First-principles data

HSE run on orthorhombic Au4MnTi (space group No. 65) finished: calculated band gap Eg = 0.00 eV
Hartree-Fock run on tetragonal ordered In0.2Ga0.8P0.2Sb0.8 (space group No. 82), same cell size and shape as InAl4PSb4 finished: calculated band gap Eg = 6.20 eV
r²SCAN run on tetragonal Hf2Ge (space group No. 140), +4.5% [100] uniaxial strain finished: calculated band gap Eg = 0.00 eV [expt.: unstrained Hf2Ge (I4/mcm): band gap 0 eV (metallic, no gap)]
evGW0@r2SCAN run on trigonal Be3Cd3Se5Te (space group No. 156) finished: calculated band gap Eg = 2.28 eV
HSE run on hexagonal LuFrSe2 (space group No. 194) finished: calculated band gap Eg = 2.70 eV
DD-r2SCANH run on rhombohedral SnCdRbKCl6 (space group No. 146) finished: calculated band gap Eg = 4.33 eV
r2SCAN0+SOC run on NaHg2GaS4 (space group I-42m) finished: calculated band gap Eg = 2.64 eV
revM11 run on C40 CrSi2 (space group No. 180), -1.5% (0001) biaxial strain, out-of-plane dimension fixed finished: calculated band gap Eg = 6.15 eV [expt.: unstrained CrSi2 (hexagonal C40, P6222): band gap 0.4 eV (quoted from earlier experiments)]
AM05+SOC run on hexagonal Ni5Pt (space group No. 187) finished: calculated band gap Eg = 0.00 eV
r²SCAN run on In2Ga3Al2P7 (space group R3m), on the lattice of In2Ga3Al2As7 finished: calculated band gap Eg = 0.91 eV
HISS run on trigonal ordered Hf0.6Zr0.4S1.2Se0.8 (space group No. 156), external pressure of 1 GPa finished: calculated band gap Eg = 1.14 eV
LDA run on rhombohedral Zn4PbSeTe4 (space group No. 160) finished: calculated band gap Eg = 0.42 eV